Simulation summary

ordered Mg0.25Cd0.75Te (space group No. 38), ion: Ag, by: interstitial, directions: 1 by r²SCAN+rVV10 (on a learned potential's structures, which DFT didn't relax again where its forces were small, with any size correction from that potential's own relaxations) -> diffusion barrier of interstitial silver along the most favourable path 0.17 eV
YSc2Te (space group No. 62) by DFT-r2SCAN -> cell volume per atom 26.9 Å³/atom
Sr5Cr5O14 (space group No. 166) by r²SCAN+U -> density ρ 5.07 g/cm^3, decomposition energy ΔEd (compound minus competing phases) 19 meV per atom, N(EF) 0.39 per eV per atom
Cu2CdSiTe3S (space group Cm), (010) surface by DFT-r2SCAN (remark: on (010), next to Cu) -> Ea(H2* dissociation, r2SCAN) 0.68 eV, H2 dissociation barrier starting from the gas-phase molecule at the r2SCAN level 0.605 eV, TS energy for H2 bond scission calculated with the r2SCAN meta-GGA 0.61 eV
Pd5Sn2 (space group No. 72), (112)-oriented surface by DFT-r2SCAN -> surface energy γ 1.21 J/m^2
gamma-copper(I) iodide, (110)-oriented surface by RPBE (remark: relaxed again to a volume 9% larger than its try's) -> *CO adsorption energy ΔE from RPBE -0.60 eV
melilite-type Ba2CdGe2O7 by DFT-HSE06 -> computed direct gap Eg^dir 4.77 eV
MnPtO4 (space group P21/c) by DFT-r2SCAN -> computed band gap Eg 0.58 eV
PtGeTe (space group No. 198), (100)-oriented surface by the study of adsorption in HSE06 (starting from r²SCAN+rVV10's structures) -> DFT-HSE06 adsorption energy of atomic hydrogen -0.22 eV
LaNi2In2 (space group No. 12) by r²SCAN+rVV10 -> compression modulus 88 GPa
ordered CdTe0.75S0.25 (space group No. 25) by HSE06+D3 -> enthalpy of formation -0.52 eV per atom
Sc6IrAg5 (space group Cmmm) by DFT-r2SCAN -> H2O adsorption energy (r2SCAN) -0.99 eV, NH3 adsorption energy (r2SCAN) -1.11 eV, H2O adsorption energy minus NH3 adsorption energy with the r2SCAN meta-GGA functional 0.116 eV
In2SnO5 (space group No. 62) by DFT-HSE06 -> computed band gap Eg 2.56 eV
RbCd(NO3)Cl2 (space group No. 194) by r²SCAN+rVV10 -> CBM effective mass 1.98 m_e
zabuyelite (lithium carbonate) (space group No. 15) by DD-r²SCANH -> computed band gap Eg 10.31 eV [measured: optical gap 7.5 eV (roughly, between 7.1 and 7.6 eV by the onset's assumed shape, at 295 K, by reflection electron energy loss spectroscopy)]
Ba9In4 (space group No. 87), (001)-oriented surface by DFT-r2SCAN -> surface energy γ 0.43 J/m^2
Y3GaO6 (space group Cmc21) by r²SCAN+rVV10 -> cell volume per atom 13.2 Å³/atom
CaZn15Be16Se32 (space group No. 82) by B3LYP -> enthalpy of formation -0.97 eV per atom
ZnGa2GeN4 (space group No. 121) by G0W0@r²SCAN (with r²SCAN's spin-orbit coupling added) -> computed lowest direct energy gap at the G0W0 level including spin–orbit interaction 3.19 eV, computed difference between the direct and fundamental band gaps (G0W0+SOC) 0.00 eV
chalcopyrite cadmium germanium arsenide (space group No. 122), Co in an interstitial position (Co_i) by the study of a defect (r²SCAN, against HSE06's band edges) -> defect formation energy (DFE) with EF at the center of the band gap, under defect-favoring growth conditions 2.04 eV, interstitial formation energy at mid-gap (elemental reference) 1.58 eV
HfO2 (space group Pca21), Te on Hf's site by the study of a defect in HSE06 (with r²SCAN's lattice and size correction) -> donor ionisation energy EC − ED calculated with HSE06 4.03 eV, acceptor transition level of the defect above the valence band maximum (HSE06) 4.24 eV, min(ET − EV, EC − ET) for the deepest defect level in HSE06 2.06 eV
Cu24P8OSe16S15 (space group No. 1) by r²SCANh -> cell volume per atom 18.7 Å³/atom
double perovskite barium magnesium tungstate by an optimally tuned hybrid (PBE-based) -> tuned short-range Fock exchange fraction α 22.2 %, spread of the Wannier function used for tuning 1.54 Å²
Ca47NiSn16O16 (space group No. 42) by DFT-r2SCAN -> compression modulus 58 GPa
BaPbSi2O6 (space group No. 4), (100)-oriented surface by DFT-r2SCAN -> surface energy γ 0.58 J/m^2
palmierite-type lead orthovanadate by DFT-r2SCAN -> enthalpy of formation -2.06 eV per atom [measured: Pb3V2O8 (P21/c): formation enthalpy -2374 kJ/mol (298 K)]
Al3O3N (space group No. 166), (11-20)-oriented surface by r²SCAN+rVV10 -> surface energy γ 2.71 J/m^2
ordered Hf0.5Ti0.5B2 (space group No. 191) by DFT-r2SCAN -> enthalpy of formation -1.09 eV per atom
Sc2Pt (space group No. 62) by DFT-r2SCAN -> enthalpy of formation -1.05 eV per atom
LiSnBr3 (space group R3c), (20-25) surface by r²SCAN+rVV10 -> surface energy γ 0.25 J/m^2
Fe3GaSn2 (space group No. 191), (0001)-oriented surface by RPBE -> RPBE adsorption energy of H -0.758 eV, *CO adsorption energy ΔE from RPBE -1.66 eV, RPBE-calculated ΔE_ads(H) − ΔE_ads(CO) 0.90 eV
Ni2PtSn4 (space group No. 12) by r²SCAN+rVV10 -> shear modulus 55 GPa, tensile modulus 144 GPa